Calculated properties

InAl3P2As2 (Pmm2), +0.8% uniaxial strain along [100] by r²SCAN => volume per atom 23.0 A^3/atom
AlGa₂PAs₂ (Pm) by GGA-PBEsol => length of lattice vector a 6.845 Å, cell parameter along the b axis 3.959 Å, cell parameter along the c axis 9.692 Å, mass per unit volume 4.391 g/cm³, average distance from each atom to its closest neighbor 2.403 Å, β angle of the conventional unit cell 90.07 °
Nb₅Hf (P2/m) by PET-OMat-S (machine-learned potential) => compression modulus 149 GPa
Zn₃CaO₄ (Amm2) by GGA-PBE (remark: doubtful) => static εr 9.7
Pt₂HfSe₆ (P3̄m1) by DFT-LDA => average DOS within approximately ±0.2 eV of the Fermi level 0.141 states/eV per atom
BiTaK₂O₆ (Amm2) by MACE-MPA-0 (machine-learned potential) => arithmetic mean of the Voigt and Reuss shear moduli 60.90 GPa, E_Hill 147.6 GPa, ν (Hill average) 0.212, longitudinal acoustic velocity (polycrystalline average) 5.076 km s⁻¹, polycrystalline transverse sound velocity 3.070 km s⁻¹, elastic-constant Debye temperature TD 414.3 K
MnP-type platinum monogermanide, -1.2% (001) biaxial strain by MACE-MPA-0 (machine-learned potential) => strain energy per atom 2.963 meV/atom, direction-averaged in-plane stress σip (positive for tension) -2.400 GPa
rhombohedral silver bismuth selenide by GGA-PBEsol => volume per atom 23.7 A^3/atom; vs experiment: volume 24.77 Å³/atom (diffraction)
VTi₄CN₄ (Immm), +0.8% (001) biaxial strain by revPBE => average DOS within approximately ±0.2 eV of the Fermi level 0.488 states/eV per atom
C15 Al₂Sc (Fd3̄m) by SCAN => volume per atom 18.0 A^3/atom
SnSi4C5 (I-4m2), +1.5% biaxial strain in the (100) plane by DFT-LDA => electron band mass 0.30 mₑ
Pb6HgZnSe8 (P2/m) by MACE-MPA-0 (machine-learned potential) => volume per atom 30.2 A^3/atom
LaAgOS (P4/nmm) by GGA-PBE (remark: without LO-TO splitting) => top zone-centre optical mode 441 1/cm
vanadium diselenide (VSe₂) (P3̄m1), +2.25% (0001) biaxial strain by LDA (VWN) => average DOS within approximately ±0.4 eV of the Fermi level 0.724 states/eV per atom, largest single-site spin moment (m_max) 0.000 μB
HfNbTi2Si4 (Pmmm), at 2.5 GPa by GGA-PBEsol => volume per atom 15.0 A^3/atom
ordered Si₀.₅Sn₀.₅ (P3m1), -1% (112̄0) biaxial strain by GGA-PBE => computed E_gap 0.00 eV
ordered AlP₀.₇₅As₀.₂₅ (Amm2) by PET-OMAD-S+D3(BJ) (machine-learned potential) => volume per atom 20.5 A^3/atom
CsBaI3 (Pnma), -2.25% uniaxial strain along [001] by MACE-MPA-0+D3(BJ) (machine-learned potential) => strain energy per atom 0.753 meV/atom, longitudinal stress in uniaxial tension (+) or compression (−) -0.229 GPa
ordered Ge₀.₅Si₀.₅S₂ (I4̄), uniaxially strained by +3.6% along [110] by GGA-PBE => strain energy per atom 2.242 meV/atom, longitudinal stress in uniaxial tension (+) or compression (−) 0.824 GPa
Ga3Al5As8 (P3m1), P3m1 order with 25% unlike pairs by GGA-PBE => computed smallest valence-to-conduction band gap at the same k-point 0.851 eV
ZrTiN2Cl2 (Pmm2) by PBE+D3(BJ) (remark: doubtful) => electron band mass 0.48 mₑ
B2 RuTi (Pm3̄m) by GGA-PBEsol => length of lattice vector a 3.045 Å, mass per unit volume 8.763 g/cm³, average distance from each atom to its closest neighbor 2.637 Å, min. Ti–1NN distance 2.637 Å, d_max from Ti to its first coordination shell 2.637 Å; vs experiment: a = 3.06 Å (CsCl type)
ordered AlP₀.₂₅As₀.₇₅ (Pc) by DFT-LDA => computed E_gap 1.32 eV
CuAl2-type RhZr₂ by GGA-PBEsol => average DOS within approximately ±0.2 eV of the Fermi level 1.365 states/eV per atom